Simulation summary

When monoclinic TiSnS2Te2 in C2, no. 5 (cell parameters taken from WSnS2Te2) is calculated with HSE06, the theoretical smallest direct gap is 1.053 eV.
In experiments on Al0.75Ga0.25N (alloy, wurtzite, P63mc), the band gap is 5.25 eV (film, 300 K, deep-UV photoluminescence). We ran HSE06 on GaAl3N4 in Amm2 (+2% uniaxial strain along [100]) and found that its theoretical smallest direct gap is 4.474 eV.
We ran HSE06 on tetragonal ordered Ga0.75Al0.25Sb in P-4m2, no. 115 and found that its theoretical smallest direct gap is 1.016 eV.
We ran HSE06 on orthorhombic HgP2 in Pna2_1, no. 33 and found that its theoretical smallest direct gap is 2.073 eV.
When rhombohedral SrB2PtO6 in R-3, no. 148 is calculated with r2SCAN0, the theoretical smallest direct gap is 5.300 eV.
When hexagonal LuLiO2 in P6_3/mmc, no. 194 is calculated with HSE06, the theoretical smallest direct gap is 4.507 eV.
When rhombohedral Cd3MgSTe3 in R3m, no. 160 is calculated with HSEsol, the theoretical smallest direct gap is 1.229 eV.
We ran HSE06 on trigonal RbHgScF6 in P312, no. 149 (under uniaxial strain of -1.2% in the [11-20] direction) and found that its theoretical smallest direct gap is 5.417 eV.
We ran r2SCAN on tetragonal GaAl2BN4 in I-4, no. 82 and found that its theoretical smallest direct gap is 3.680 eV.
When trigonal Pb2CdI6 in P-31m, no. 162 (at a pressure of 1.5 GPa) is calculated with HISS+SOC, the theoretical smallest direct gap is 2.539 eV.
When rhombohedral CdSiBr6 in R-3, no. 148 is calculated with DD-r2SCANH, the theoretical smallest direct gap is 2.897 eV.
We ran HSEsol on trigonal AlB2P3 in P3m1, no. 156 (under uniaxial strain of -1.5% in the [0001] direction) and found that its theoretical smallest direct gap is 2.343 eV.
When BeMgSn2P4 in I-42m is calculated with HSE06, the theoretical smallest direct gap is 1.630 eV and the hole mass (harmonic mean over directions) is 0.266 m_e.
When monoclinic InCl2Br in C2/m, no. 12 ([010]–[001] shear strain: +4.5%) is calculated with HISS, the theoretical smallest direct gap is 5.141 eV.
We ran HSE06 on monoclinic Ba4SiGeTe4Se4 in Pm, no. 6 and found that its theoretical smallest direct gap is 1.794 eV.
When orthorhombic Sr2CdO3 in Imm2, no. 44 (+1.6% (001) biaxial strain) is calculated with AM05, the theoretical smallest direct gap is 1.613 eV.